[PET-MAD-S 1.6 (machine-learned potential)] Mg2LaTe3F (P-6m2): elastic tensor component C44 = 25.53 GPa
[DFT (PBE)] titanium tin sulfide (TiSn2S6), atomically thin sheet: length of lattice vector a = 3.603 angstrom, unit-cell edge length b = 18.97 angstrom, mean distance to the closest neighbouring atom = 2.516 angstrom, separation of the outermost nuclei along the surface normal = 2.970 angstrom
[PBEsol+U] zinc nickel oxide (Zn2Ni3O5) (R-3m), FM state: largest local magnetic moment (spin contribution) = 1.769 μB
[DFT (PBEsol)] FeCoPt2B2 (Fmm2): total magnetic moment per atom = 0.58 μ_B/atom
[DFT-LDA] yttrium gallium aluminum nitride (Y2GaAl3N6) (P3m1): calculated Eg (direct) = 1.134 eV
[MACE-MPA-0 (machine-learned potential)] ruthenium niobium oxide (RuNbO4) (I-4m2): lowest Γ-point phonon frequency excluding acoustic modes (imaginary reported as negative) = -66.68 1/cm
[HSE06 hybrid DFT] GeBi2Se2Te2, atomically thin sheet: calculated energy band gap = 1.01 eV
[GW (G0W0 from PBE)] lead titanium oxide (PbTiO3) (Pm-3m), in the unit cell of PbHfO3: calculated energy band gap = 2.77 eV
[DFT (PBEsol)] In3AlP2As2 (Cm), under biaxial strain of +1% in the (001) plane: electron band mass = 0.04 mₑ
[DFT-LDA] manganese selenide (MnSe), atomically thin sheet (remark: not the ground state): density of states within about 0.2 eV of the Fermi energy = 0.605 states/eV per atom, DOS spin polarization near EF = 17.86 %, largest local magnetic moment (spin contribution) = 1.362 μB
[GFN1-xTB (tight binding)] Ga6AlP2As5 (R3m), -2% uniaxial strain along [0001]: mean atomic volume = 23.0 A^3/atom
[B3LYP] ScAlO3 perovskite: calculated energy band gap = 6.75 eV
[DFT (PBE)] scandium aluminum nitride (Sc2AlN3) (P-3m1): calculated energy band gap = 0.43 eV
[r2SCAN meta-GGA] Pb2GeSn (P3m1), at 3 GPa: relative volume variation = -6.666 %
[DFT (PBEsol)] tantalum niobium vanadium oxide (TaNb2VO10) (P-4), under biaxial strain of -2.4% in the (001) plane (remark: doubtful): reciprocal of the direction-averaged inverse hole effective mass = 1.744 mₑ
[CHGNet 0.3.0 (machine-learned potential)] inverse perovskite Ba3PbO: Hill-averaged shear modulus GH = 8.94 GPa, Young's modulus E in the Hill approximation = 24.57 GPa, elastic tensor component C11 = 50.77 GPa, elastic tensor component C12 = 23.61 GPa, elastic tensor component C44 = 6.71 GPa, Hill-averaged Poisson ratio = 0.375
[DFT (PBEsol)] platinum palladium silicide (Pt3PdSi2) (Amm2), under biaxial strain of -2% in the (010) plane: mean atomic volume = 14.1 A^3/atom
[PET-OMat-S (machine-learned potential)] titanium tungsten oxide (TiWO5) (Amm2): mean atomic volume = 13.4 A^3/atom
[DFT (PBEsol)] zinc gallium aluminum oxide (Zn3GaAlO6) (R3m), -1.5% [0001] uniaxial strain: electron band mass = 0.23 mₑ
[PET-OMat-S (machine-learned potential)] cubic SrVO3 (Pm-3m): mean atomic volume = 12.0 A^3/atom; vs expt.: volume 11.32 Å³/atom (diffraction)
[DFT (PBEsol)] KLaSiS4 (P21/m), under biaxial strain of +1.2% in the (001) plane: strain-induced change in total energy = 1.287 meV/atom, half-trace of the in-plane stress tensor (compression negative) = 0.741 GPa
[DFT (PBEsol)] barium aluminum hafnium oxide (BaAl2HfO6) (R32): mean atomic volume = 10.8 A^3/atom
[DFT (PBEsol)] cubic PbHfO3: length of lattice vector a = 4.125 angstrom, density ρ = 10.26 g/cm^3, mean distance to the closest neighbouring atom = 2.233 angstrom, shortest O–neighbor distance in the first coordination shell = 2.062 angstrom, longest center-to-vertex distance in the O coordination polyhedron = 2.062 angstrom
[r²SCAN+D3(BJ)] Hg3Bi2S2Cl8 (C2/m), under biaxial strain of -3% in the (001) plane: longest center-to-vertex distance in the Bi coordination polyhedron = 3.055 angstrom, out-of-plane strain normal to (001) = 3.324 %
[DFT (PBE)] AuCu2Sn3 intermetallic (Cm), under biaxial strain of +1.5% in the (001) plane: density of states within about 0.4 eV of the Fermi energy = 0.386 states/eV per atom, strain-induced change in total energy = 2.889 meV/atom, half-trace of the in-plane stress tensor (compression negative) = 1.526 GPa
[CHGNet 0.3.0+D3(BJ) (machine-learned potential)] Sb2S3 (Pnma), -1.5% [010] uniaxial strain: mean atomic volume = 21.6 A^3/atom; vs expt.: unstrained Sb2S3 (Pnma): volume 24.36 Å³/atom (diffraction)
[PBE+rVV10L] Ta2SiSe2, sheet: density of states within about 0.2 eV of the Fermi energy = 0.341 states/eV per atom
[MACE-MPA-0 (machine-learned potential)] Ni8GeSi7 (Pm): lowest Γ-point phonon frequency excluding acoustic modes (imaginary reported as negative) = 116.4 1/cm
[DFT (PBEsol)] rock-salt CrN (Fm-3m) (remark: not the ground state; without LO-TO splitting): ω_max(Γ) = 289 1/cm; vs expt.: CrN (Fm-3m): highest zone-centre phonon 403 cm⁻¹ (film, 300 K, far-infrared ellipsometry)
[DFT (PBEsol)] magnesium mercury zinc telluride (MgHgZn2Te4) (P-4m2), -2.25% strain along [100], no Poisson relaxation: reciprocal of the direction-averaged inverse hole effective mass = 0.164 mₑ
[r2SCAN meta-GGA] tin germanide (Sn3Ge5) (Pm), under biaxial strain of -0.5% in the (001) plane: length of lattice vector a = 7.351 angstrom, unit-cell edge length b = 4.233 angstrom, lattice constant c = 7.437 angstrom, density ρ = 5.471 g/cm^3, mean distance to the closest neighbouring atom = 2.556 angstrom, shortest Sn–neighbor distance in the first coordination shell = 2.594 angstrom
[DFT (PBE)] BaSr2Ti2SnO9 (P3m1), under biaxial strain of +3% in the (11-20) plane, other dimensions fixed (remark: doubtful): reciprocal of the direction-averaged inverse hole effective mass = 1.321 mₑ